r2SCAN gives TlGeI$_3$ [#63] an a-axis length of 4.401 Å, a unit-cell parameter b of 14.82 Å, a cell length c of 11.43 Å, a ρ of 5.863 g cm⁻³ and a mean nearest-neighbour distance of 3.105 Å.
r2SCAN gives Be$_3$MnCoZn$_3$ [#115] (remark: doubtful: it includes the strain energy of another functional's geometry) a formation enthalpy of 0.03 eV atom⁻¹.
PBE gives Pb2ZrTiO6 [Imm2] (+0.75% shear strain between [001] and [010]) a calculated min. direct gap of 2.719 eV.
PET-OMat-S (machine-learned potential) gives Nb$_4$VN$_5$ [#166] a formation enthalpy of -0.92 eV atom⁻¹.
PBEsol predicts that Ag$_2$TeO$_3$ [#12] (-3% uniaxial strain along [100], other dimensions held) has a mean nearest-neighbour distance of 2.008 Å, a shortest bond length from Ag to its first coordination sphere of 2.045 Å and a longest Ag–neighbour distance in the first coordination sphere of 2.420 Å.
PBE gives SnSb [#187] an a-axis length of 3.360 Å, a cell length c of 5.665 Å, a ρ of 7.212 g cm⁻³, a mean nearest-neighbour distance of 3.360 Å and a smallest separation between any tin atom and another atom of 3.360 Å. Experiment gives SnSb (B1, Fm-3m) a density of 6.94 g/cm³.
r2SCAN gives HfV$_4$C$_3$ [#194] (at 5 GPa) an a-axis length of 2.922 Å, a cell length c of 23.67 Å, a ρ of 7.937 g cm⁻³, a mean nearest-neighbour distance of 2.140 Å, a shortest bond length from C to its first coordination sphere of 1.992 Å and a longest C–neighbour distance in the first coordination sphere of 2.081 Å.
PBE0@PBE gives Sn$_3$GeO$_8$ [#12] (-1.6% uniaxial strain along [010]) a calculated min. direct gap of 3.553 eV.
RPBE+U predicts that gamma-CuI [#216] (-1% biaxial strain in the (111) plane) has a cell volume per atom of 30.0 A^3/atom. Measurements on unstrained CuI (F-43m) find a volume of 27.74 Å³/atom (diffraction).
PBE predicts that Hf$_2$TaS$_5$Se [#8] (+3% biaxial strain in the (001) plane, other dimensions held) has a N(E) within ~0.2 eV of E$_F$ of 0.320 states/eV per atom.
SevenNet-l3i5 (machine-learned potential) gives CoAgCu$_4$ [#6] a G$_{VRH}$ of 41.12 GPa and a Hill-averaged Young's modulus of 112.5 GPa.
PBE+D3(BJ) gives Sc$_2$F$_3$Br$_3$ [#146] (remark: without LO-TO splitting) a top zone-centre optical mode of 392 1/cm.